PBEsol gives tetragonal Ba2FeNbO6 [P4/mmm, #123] (remark: not the ground state) a mean atomic volume of 13 Å³/atom.
PET-OMat-S (machine-learned potential) gives hexagonal ordered Ta0.5Nb0.5MoCo6 [P-6m2, #187] (under biaxial strain of -0.5% in the (0001) plane) a mean atomic volume of 12 Å³/atom.
PET-OMat-S (machine-learned potential) predicts that trigonal ordered Ga0.5Al0.5As [P3m1, #156] has a mean atomic volume of 24 Å³/atom.
AM05 predicts that α-quartz SiO2 [P3221] has a mean atomic volume of 12 Å³/atom. When SiO2 (P3221) is measured, the volume is 12.54 Å³/atom (diffraction).
PET-OMat-S+D3(BJ) (machine-learned potential) predicts that hexagonal YLaCl6 [P-6, #174] (under biaxial strain of +3% in the (0001) plane) has a mean atomic volume of 25 Å³/atom.
PBEsol gives rhombohedral CsRbPtCl3Br3 [R3m, #160] a mean atomic volume of 30 Å³/atom.
PBEsol predicts that Ta2Nb2AsP3 [Cm] (-1.2% biaxial strain in the (010) plane) has a mean atomic volume of 16 Å³/atom.
PET-OMat-S (machine-learned potential) gives tetragonal DyCeFe2Si2 [P4mm, #99] (under biaxial strain of -1% in the (001) plane) a mean atomic volume of 18 Å³/atom.
MACE-MPA-0+D3(BJ) (machine-learned potential) predicts that tetragonal NaLaTi2O6 [P4/mmm, #123] has a mean atomic volume of 12 Å³/atom.
GFN1-xTB (tight binding) gives trigonal NbMoS3Se [P3m1, #156] (pressurized to 3 GPa) a mean atomic volume of 16 Å³/atom.
PET-OMAD-S (machine-learned potential) predicts that tetragonal Ag2InTaO5 [P4mm, #99] has a mean atomic volume of 14 Å³/atom.
MACE-MPA-0 (machine-learned potential) predicts that Ge2HfZrO6 [P4/mmm] has a mean atomic volume of 14 Å³/atom.
PBE predicts that Sn2Ge7C3 [P3m1] has a mean atomic volume of 20 Å³/atom.
PBE+D3(BJ) predicts that trigonal Ti3S2Se4 [P-3m1, #164] has a mean atomic volume of 20 Å³/atom.
PBE gives rhombohedral ScAlO3 [R-3, #148] (R3 ordered phase, 64% dissimilar pairs) a mean atomic volume of 10 Å³/atom. Experiment gives ScAlO3 (Pnma) a volume of 9.30 Å³/atom (293 K, diffraction).
PET-MAD-S 1.6 (machine-learned potential) predicts that cubic CaAuBi has a mean atomic volume of 28 Å³/atom. As measured, it has a volume of 26.80 Å³/atom (diffraction).
PBEsol predicts that ZrTa2NbN4 [P2/m] has a mean atomic volume of 11 Å³/atom.
PET-OMat-S (machine-learned potential) predicts that Ti3IrSi4 [Pm] (-1.6% biaxial strain in the (001) plane) has a mean atomic volume of 14 Å³/atom.
PET-OMAD-S (machine-learned potential) predicts that cubic ordered InSb0.25As0.75 [P-43m, #215] has a mean atomic volume of 30 Å³/atom.
PET-OMAD-S (machine-learned potential) predicts that trigonal MgZn5O6 [P31m, #157] (under biaxial strain of +2% in the (10-10) plane) has a mean atomic volume of 12 Å³/atom.
PBE predicts that hexagonal ordered InGa0.5Al0.5S3 [P-6m2, #187] has a mean atomic volume of 22 Å³/atom.
PET-OMAD-S (machine-learned potential) gives monoclinic ordered AlP0.5As0.5 [Cc, #9] a mean atomic volume of 22 Å³/atom.
PBE gives cubic SnS2 [Fd-3m, #227] (under biaxial strain of +1.5% in the (001) plane) a mean atomic volume of 25 Å³/atom.
r2SCAN predicts that tetragonal Sr2HfPbO6 [P4/mmm, #123] has a mean atomic volume of 14 Å³/atom.
rev-vdW-DF2 predicts that 1T-TiSe2 (under biaxial strain of -1.6% in the (0001) plane) has a mean atomic volume of 21 Å³/atom. Experimentally, unstrained TiSe2 (P-3m1) has a volume of 21.80 Å³/atom (diffraction).
PBEsol predicts that kesterite Cu2ZnSnSe4 (under biaxial strain of -0.75% in the (001) plane) has a mean atomic volume of 23 Å³/atom. Measurements on unstrained Cu2ZnSnSe4 (I-42m) find a volume of 22.93 Å³/atom (diffraction).
PBEsol predicts that orthorhombic YSc2B2N5 [Immm, #71] has a mean atomic volume of 10 Å³/atom.
r2SCAN predicts that tetragonal LaPd2As2 [I4/mmm, #139] (under biaxial strain of +2% in the (001) plane) has a mean atomic volume of 20 Å³/atom.
r2SCAN gives tetragonal ordered Zr0.5Ti0.5N [P4/mmm, #123] (ε_[001] = -1.5%, uniaxial) a mean atomic volume of 11 Å³/atom.
PBE predicts that SnSiO4 [P2] (+1% biaxial strain in the (001) plane) has a mean atomic volume of 16 Å³/atom.
PET-OMAD-S (machine-learned potential) gives fluorite HfO2 a mean atomic volume of 11 Å³/atom. In the lab, HfO2 (Fm-3m) shows a volume of 11.15 Å³/atom (diffraction).
SevenNet-0+D3(BJ) (machine-learned potential) gives 2H epsilon-GaSe a mean atomic volume of 25 Å³/atom. Experiment gives it a volume of 24.14 Å³/atom (diffraction).